DFT results

compound & symmetry & theory & volume [Å³ per atom] & lab value \\
\hline
rhombohedral ScSiS$_{3}$ & R-3 & r²SCAN & 22.2 & - \\
CsCl-type LaCd & Pm-3m & PBE & 30.6 & volume 29.89 Å³/atom (diffraction) \\
B8 BaO & - & r²SCAN & 20.5 & - \\
CeThAsTe2 & Cmcm & r²SCAN & 32.7 & - \\
tetragonal Gd$_{2}$Sb & I4/mmm & r2SCAN+rVV10 & 28.8 & - \\
tetragonal HoRh$_{2}$Ge$_{2}$ & I4/mmm & r²SCAN & 17.3 & - \\
tetragonal BaAl$_{2}$Si$_{2}$ & I4/mmm & r²SCAN & 23.0 & BaAl2Si2 (Pnma): volume 23.12 Å³/atom (10 K, diffraction) \\
NaLi3SiO4 & P1 & r²SCAN & 10.1 & NaLi3SiO4 (I41/a): volume 10.20 Å³/atom (293 K, diffraction) \\
tetragonal NbPtAu & I4mm & r²SCAN & 16.6 & - \\
orthorhombic NbRuAs & Pnma & r²SCAN & 15.3 & - \\
monoclinic CoTaTe$_{2}$ & P2$_{1}$/c & r2SCAN+rVV10 & 22.8 & volume 22.21 Å³/atom (298 K, diffraction) \\
perovskite-type Sc$_{3}$InB & - & r2SCAN+rVV10 & 20.4 & volume 18.96 Å³/atom (diffraction) \\